We ran DFT (PBEsol) on a thin (001)-oriented layer of Ni2Mn (about 11 Å thick ({100} on the underlying cubic axes)) and found that its electron work function is 4.69 eV. When ordered Cd0.8Hg0.2S0.4Te0.6 (Cm) is calculated with PET-OMAD-S (machine-learned potential), the V/N is 30.2 Å³ per atom. When a neutral Ca self-interstitial (Ca_i) in Mg2Ca6N (Fm-3m) (36-atom cell) is calculated with r2SCAN meta-GGA, the maximum host-atom displacement is 0.985 Å. We ran HSE06 hybrid DFT on the (100) surface of BiSc5 (Cmmm) (6.7 Å film) (remark: doubtful: it includes the strain energy of another functional's geometry) and found that its E_surf is 1.01 J m-2. When the (010) surface of KCl2 (C2/m) (10.8 Å film) is calculated with TPSS, the electron affinity (EA) is 3.38 eV. When the neutral C vacancy (V_C) in Sc4GeCBi (P2_1/m) (28-atom cell) is calculated with rev-vdW-DF2, the DOS within ~0.4 eV of EF is 0.749 states/eV per atom. We ran WC on the (010) surface of WRh2 (Pnma) (6.5 Å film) and found that its electron work function is 4.85 eV. When the (110) surface of W5As4 (I4/m) (13.6 Å film) is calculated with rev-vdW-DF2, the DOS within ~0.2 eV of EF is 0.589 states/eV per atom. When Pb substituting for Sr (12-fold site) in Ruddlesden–Popper Sr3Ti2O7 (I4/mmm) (1 in 12) is calculated with DD-r2SCANH, the theoretical largest eigenvalue gap in the neighborhood of the Fermi level is 4.087 eV and the theoretical HOMO-LUMO energy gap ΔEHL is 4.087 eV. When undoped Sr3Ti2O7 (I4/mmm) is measured, the band gap is 3.44 eV (powder, 295 K, diffuse reflectance). We ran HISS on the (100) surface of MgSnN2 (magnesium tin nitride) (Pna2_1) (5.9 Å film) and found that its ionization energy is 5.86 eV. When CuNi2Ru (P4/mmm) is calculated with HSE06 hybrid DFT, the DOS within ~0.2 eV of EF is 0.568 states/eV per atom and the mean carrier speed at the Fermi energy is 4.838 10⁵ m/s. When the neutral Se vacancy (V_Se) (next to 2 Hf and 1 Sn) in a sheet of Sn2HfS2Se4 (27-atom cell, from the pure elements) is calculated with r2SCAN+rVV10 (remark: doubtful: it includes the strain energy of another functional's geometry), the energy of formation is 2.01 eV.